## Sn₂LaKO₆ in P4/mmm, biaxially strained by +1% in the (001) plane
DFT-PBE results
lattice parameter along the a axis: 4.139 angstrom
c lattice constant: 8.218 angstrom
calculated density: 6.033 g/cm3
average nearest-neighbor distance ⟨dNN⟩: 2.219 angstrom
shortest Sn–X distance (X in the first shell): 2.030 angstrom
largest Sn–ligand distance in the first coordination shell: 2.092 angstrom

## SnSi₂Ge₃ in P3m1, -0.5% [11̄00] uniaxial strain
MACE-MPA-0 (machine-learned potential) results
strain-induced change in total energy: 0.165 meV per atom
axial stress under uniaxial loading (tensile positive): -0.435 GPa

## YInSc₃N₅ in R3m
DFT-PBE results
harmonic average of the effective mass of holes over crystal directions: 0.412 m₀

## Mg₃Se₂S in Imm2
DFT-PBE results
effective mass of electrons: 0.21 m₀

## Sn₂PdAu in P3̄1m
DFT-PBEsol results
remark: doubtful
density of electronic states g(E) within roughly 0.4 eV on either side of the Fermi level: 0.364 states/eV per atom

## MgHgS2 in R3m, -1.5% biaxial strain in the (0001) plane
HSE06@PBE results
calculated band gap Eg: 1.72 eV

## CuSr₂TeO₆ in I4/m
DFT-r2SCAN results
net magnetic moment μ: 0.10 μB per atom

## PbSi in Pm3̄m
DFT-PBE results
calculated band gap Eg: 0.00 eV

## Rb2KNiO3 in P21/c
PBE+U results
calculated E_CBM − E_VBM over the mesh k-points only (may exceed the true Eg, taken as 0 if below 0.1 eV): 1.80 eV

## W₂SiN in P4/mmm
DFT-PBEsol results
density of electronic states g(E) within roughly 0.2 eV on either side of the Fermi level: 0.750 states/eV per atom
⟨vF⟩: 4.385 10⁵ m/s

## wurtzite ZnTe
DFT-PBEsol results
volume: 28.0 Å^3/atom
experimental value: volume = 27.59 Å³/atom (diffraction)

## GaAg₆Sb in Pmm2, -2.25% uniaxial deformation along [100], cell otherwise fixed
DFT-PBEsol results
density of electronic states g(E) within roughly 0.2 eV on either side of the Fermi level: 0.283 states/eV per atom
strain-induced change in total energy: 4.183 meV per atom
axial stress under uniaxial loading (tensile positive): -3.508 GPa

## ordered Sn₀.₃₇₅Si₀.₁₂₅Ge₀.₅ in Cm
DFT-r2SCAN results
volume: 26.8 Å^3/atom

## GaBe₃ in P6̄m2
DFT-PBEsol results
heat of formation: 0.34 eV per atom

## chalcopyrite BeSiAs₂
CHGNet 0.3.0 (machine-learned potential) results
volume: 19.4 Å^3/atom

## AlInScN₃ in P3m1, +1.5% uniaxial deformation along [112̄0], cell otherwise fixed
DFT-PBEsol results
harmonic average of the effective mass of holes over crystal directions: 0.751 m₀
strain-induced change in total energy: 2.960 meV per atom
axial stress under uniaxial loading (tensile positive): 5.774 GPa